Calculated properties

DFT (r2SCAN) run on full-Heusler MnCo2Al, (001) in-plane biaxial strain of +0.75% finished: total magnetic moment per atom = 1.14 μB per atom; vs expt.: unstrained MnCo2Al (Fm-3m): saturation moment per atom = 1.002 μB (polycrystal, 4.2 K, magnetisation at 70 kOe)
DFT-LDA run on trigonal MnCr2O8 in #147, magnetic ordering: 120° spiral finished: total magnetic moment per atom = 0.00 μB per atom